Crystal, Symmetry, Method, Remark, Result, experiment
Li2FeGeO4, Cm, r2SCAN+U, -, atomic volume 9 A^3/atom, -
TlWOCl4, C2/m, r2SCAN+U+rVV10, -, total magnetic moment per atom 0.0 μ_B/atom, -
CsLiP2O6, I-42m, r2SCAN, -, atomic volume 16 A^3/atom, "CsLiP2O6 (Fdd2): volume 15.19 Å³/atom (296 K, diffraction)"
MnTaAsO2, Cmcm, r2SCAN, -, ΔHf -1.8 eV atom⁻¹, -
LaPd5, P6/mmm, r2SCAN, -, crystal density 10.07 g/cc; ΔE vs. competing phases -36 meV/atom; cohesive energy Ec 4.67 eV atom⁻¹; DOS at the Fermi level 0.99 per eV per atom, -
Y2NiFeO6, P21/c, a test of r2SCAN+U's magnetic order (no splitting calculated), -, mean altermagnetic spin-splitting energy calculated with the HSE06 hybrid functional 0.000 eV, -
Li5Cu(CN)6, P31m, r2SCAN, -, ΔHf -0.3 eV atom⁻¹, -
TlF, R-3, r2SCAN+rVV10, -, atomic volume 26 A^3/atom, TlF (Pma2): volume 20.52 Å³/atom (diffraction)
BaHf(BO3)2, R-3m, r2SCAN, -, total magnetic moment per atom 0.0 μ_B/atom, -
NaNd2OsO6, P21/c, HSE06, 4f levels left out, calculated VBM–CBM gap 2.7 eV, -
MnSeS, F-43m, r2SCAN+rVV10, -, calculated VBM–CBM gap 0.1 eV, -
TaTe5, Cmcm, PBE, -, total magnetic moment per atom 0.0 μ_B/atom, -
Mn2WF7, C2/m, r2SCAN+U, -, total magnetic moment per atom 0.0 μ_B/atom, -
K2AgBSe4, P-1, HSE06, -, calculated VBM–CBM gap 2.2 eV, -
YNbO4, I41/amd, PBE, -, atomic volume 15 A^3/atom, YNbO4 (C2/c): volume 12.36 Å³/atom (diffraction)
BaSi2O2N2, P21, r2SCAN, -, total magnetic moment per atom 0.0 μ_B/atom, -
defect chalcopyrite CoGa2S4, -, r2SCAN, -, largest atom-resolved magnetic moment 2.34 μB; magnetisation μ0M 0.00 T; energy gain of the FM state over the most stable alternative spin configuration -9 meV per magnetic atom, -
KCuF4, P4/mbm, r2SCAN, -, crystal density 3.60 g/cc; cohesive energy Ec 3.57 eV atom⁻¹, -
Ti5B2C4, R-3m, PBE, -, ΔHf -0.9 eV atom⁻¹, -
NiTiN2, I41/amd, r2SCAN, -, hole effective mass in the heaviest direction 4.50 m_e; hole DOS mass 1.50 m_e; energy separation to the next band at the valence band maximum 0.38 eV; minimum energy spacing between the highest and second-highest valence bands near the band edge 0.10 eV, -
CoMnFeTaO6, P1, r2SCAN, -, atomic volume 11 A^3/atom, -
SrMn4As2Te2, I4/mmm, r2SCAN+rVV10, -, crystal density 5.39 g/cc; ΔE vs. competing phases 54 meV/atom; cohesive energy Ec 3.74 eV atom⁻¹, -
Tl2Cd3(CN2)4, P-3m1, HSE06, -, calculated Eg^dir 2.20 eV, -
Zr6PbBi, C2, r2SCAN, -, total magnetic moment per atom 0.0 μ_B/atom, -